Computed values

Sc4AlGa3 (Cm), at 20 GPa | r²SCAN | density of states within about 0.2 eV of the Fermi level 0.925 states/eV per atom
V3Mo3Sb2 (R32) | r²SCAN | density of states within about 0.2 eV of the Fermi level 0.622 states/eV per atom
CaMg6In2 (P4/mmm) | PBEsol+U | density of states within about 0.2 eV of the Fermi level 0.450 states/eV per atom
CuHfSn (P63mc), on the lattice of CuTiSn | HISS | density of states within about 0.2 eV of the Fermi level 0.256 states/eV per atom
Pt2AuAl (P4/mmm) | r2SCAN+rVV10 | density of states within about 0.2 eV of the Fermi level 0.135 states/eV per atom
Mg4LiAg2 (R-3m, #166) | GGA-PBEsol | density of states within about 0.2 eV of the Fermi level 0.377 states/eV per atom | shear modulus (Hill average) 18.39 GPa | Young's modulus (Hill average) 48.90 GPa | elastic constant C11 80.11 GPa | elastic constant C12 39.26 GPa | elastic constant C13 32.05 GPa
Mg2YFe2 (I4/mmm, #139) | DFT-LDA | density of states within about 0.2 eV of the Fermi level 0.565 states/eV per atom | spin polarisation near the Fermi level -15.63 % | largest spin moment on one atom 1.687 μB
TaSe2 (tantalum(IV) selenide) (R-3m, #166), ε_[11-20] = -1.5%, uniaxial | rev-vdW-DF2 | density of states within about 0.2 eV of the Fermi level 0.550 states/eV per atom | mean Fermi velocity 4.948 10⁵ m/s
InPd (P6_3/mmc, #194) | rev-vdW-DF2 | density of states within about 0.2 eV of the Fermi level 0.355 states/eV per atom | mean Fermi velocity 9.164 10⁵ m/s
NbCo4Al (F-43m, #216) | DFT-LDA | density of states within about 0.2 eV of the Fermi level 1.166 states/eV per atom
Ta2Pb2CGe3 (Pmm2, #25) | TASK | density of states within about 0.2 eV of the Fermi level 0.374 states/eV per atom
GaB4N4Sb (Imm2, #44) | optB88-vdW | density of states within about 0.2 eV of the Fermi level 0.129 states/eV per atom
Mg2WAu3 (P4/mmm, #123) | GGA-PBEsol | density of states within about 0.2 eV of the Fermi level 0.447 states/eV per atom | Drude plasma energy (mean over directions) 5.912 eV | Drude plasma energy (in the basal plane) 6.657 eV | Drude plasma energy (along c) 4.027 eV | resistivity times mean free path, ρλ (mean over directions) 10.88 10⁻¹⁶ Ω m² | resistivity times mean free path, ρλ (in the basal plane) 9.181 10⁻¹⁶ Ω m²
ordered In0.75Al0.25Sb0.5As0.5 (R3m, #160), (0001) biaxial strain, ε = +2.4% | optB86b-vdW | density of states within about 0.2 eV of the Fermi level 0.044 states/eV per atom
HfMoSi2C4 (P3m1, #156), (0001) biaxial strain, ε = +2% | GGA-PBEsol (remark: doubtful: the average over energy may be far from the value at the Fermi level itself, and can even change the other way) | density of states within about 0.2 eV of the Fermi level 0.334 states/eV per atom
Ge5Si2C (P3m1, #156) | SCAN | density of states within about 0.2 eV of the Fermi level 0.064 states/eV per atom
InBSb2 (P-4m2, #115), ε_[001] = -1.6%, uniaxial | r²SCAN | density of states within about 0.2 eV of the Fermi level 0.073 states/eV per atom | energy relative to the unstrained cell 1.776 meV/atom | uniaxial stress, positive in tension -1.369 GPa
FeAl (iron monoaluminide) (Imma, #74) | r2SCAN+SOC | density of states within about 0.2 eV of the Fermi level 0.570 states/eV per atom | largest spin moment on one atom 2.378 μB | largest orbital moment on one atom, in size 0.054 μB [lab value: FeAl (Pm-3m): ordered moment = 0 μB (for Fe)]
Ga2NSb (Pmc2_1, #26), ε_[100] = -1.2%, uniaxial | GGA-PBEsol | density of states within about 0.2 eV of the Fermi level 0.243 states/eV per atom | energy relative to the unstrained cell 0.764 meV/atom | uniaxial stress, positive in tension -0.990 GPa
HfCu6Ga (P4/mmm, #123), fixed HfRh6Ga cell | MS0 | density of states within about 0.2 eV of the Fermi level 0.586 states/eV per atom
TiRh2Al3 (Pm, #6) | r2SCAN+SOC | density of states within about 0.2 eV of the Fermi level 0.464 states/eV per atom
FePt2Cd (P4/mmm) | r²SCAN | density of states within about 0.2 eV of the Fermi level 0.484 states/eV per atom | mean Fermi velocity 5.072 10⁵ m/s | spin polarisation near the Fermi level -58.84 % | largest spin moment on one atom 3.443 μB
Li3ScAs2 (P-3m1, #164) | WC | density of states within about 0.2 eV of the Fermi level 0.064 states/eV per atom
MgHfCoGa (F-43m, #216) | GGA-PBEsol | density of states within about 0.2 eV of the Fermi level 0.607 states/eV per atom | mean Fermi velocity 3.017 10⁵ m/s | shear modulus (Hill average) 47.66 GPa | Young's modulus (Hill average) 126.5 GPa | elastic constant C11 155.3 GPa | elastic constant C12 105.2 GPa